Calculated properties

crystal  space group  system  method  remark  calculated E_gap [eV]  expt.
Ge1 Pd1  No. 129  -  DFT-LDA  -  0.00  -
rhombohedral KNbO3  -  +3% [11-20] uniaxial strain  DD-r²SCANH  -  4.19  -
Hg1 In4 P4 Se1  No. 160  -  GAM  -  0.38  -
Ba2AgCu  R3m  -3% biaxial strain in the (11-20) plane  HISS  -  0.00  -
Hf2NbGa  P4/mmm  -  HSE06 hybrid DFT  -  0.00  -
Ir1 P1 Sb1  No. 14  ε_biax = -1.5% in the (001) plane  DD-RSH-CAM+SOC  -  1.06  -
thortveitite (Sc2Si2O7)  -  at 12 GPa  GGA-PBEsol  -  4.67  -
Se1 Ta2  No. 129  -  optB86b-vdW  -  0.00  band gap 0 eV (a metal, no gap)
Bi1 F5 O1 Tl2  No. 107  -  PBE0  -  4.42  -
RbPtO6I  P312  on the lattice of KPtO6I  DD-RSH-CAM  -  5.79  -
Cd2 Hg2 Se5 Zn1  No. 8  cell parameters taken from Cd2Hg2ZnS5  rev-vdW-DF2  doubtful: the gap is so narrow that the bands may be crossed or inverted  0.09  -
Mg2 O3 Zn1  No. 164  cell parameters taken from Mg2CdO3  r2SCAN meta-GGA  -  3.07  -
As1 Se1 Y2  No. 59  cell parameters taken from La2AsSe  OFR2  -  0.00  -
LiBeP  F-43m  -  DD-r²SCANH  -  2.05  -
Mg1 Zr1  No. 164  -  LAK  -  0.00  -
Cd1 Pb6 Se7  No. 139  (110) in-plane biaxial strain of +1%, no out-of-plane cell relaxation  optB88-vdW  -  0.61  -
Al2 Ga2 In1 Sb5  No. 119  -  M08-SO  -  2.07  -
In6Sb3Te2Se  C2/m  -  HSE06 hybrid DFT  -  0.00  -
alpha-Zr2N2S  -  under uniaxial strain of -2.4% in the [0001] direction, other dimensions fixed  HSE06 hybrid DFT  -  1.50  Zr2N2S (P63/mmc): optical gap 2.9 eV (film, nanostructure, 99 nm, ellipsometry)
Mn2CoGe  F-43m  -3% biaxial strain in the (001) plane, other dimensions held  DFT-LDA  -  0.00  -
In2 O3  No. 148  shear strain of +2.25% between the [11-20] and [1-100] directions  SCAN+rVV10  -  1.67  unstrained In2 O3 (bixbyite, Ia-3): band gap 2.9 eV (direct)
Hf1 Nb3  No. 225  -  HSE06 hybrid DFT  -  0.00  -
Hf2 N1 Ti1 V1  No. 123  -  PBEsol+DMFT  -  0.00  -
GeSiO4  P2/c  -  DFT-LDA  -  3.66  -
Ag3 Al6 In1  No. 164  -  optB86b-vdW  -  0.00  -
YLu2TaO7  Cmcm  -  DD-r²SCANH  -  5.92  -
Pb4 Sn1 Te5  No. 166  -  HSE06 hybrid DFT  -  0.98  Pb0.8Sn0.2Te (alloy, Fm-3m): band gap 0.21 eV (300 K, p-type, electrolyte contact, near-surface region, capacitance-voltage extrapolation)
Al5N2P2Sb  R3m  -  HSE12s  -  0.00  -
MgHfF6  C2/m  on the lattice of MgTiF6  rev-vdW-DF2  -  7.66  -
In5AlAs3Bi3  P3m1  -3% uniaxial strain along [11-20], other dimensions held  r2SCAN meta-GGA  -  0.00  -
rock-salt MgSe  No. 225  ε_biax = +3% in the (110) plane  r2SCAN meta-GGA  -  2.15  unstrained MgSe (zinc blende, F-43m): band gap 4.05 eV (300 K)
Mo6B3C  Amm2  -  r²SCAN+SOC  -  0.00  -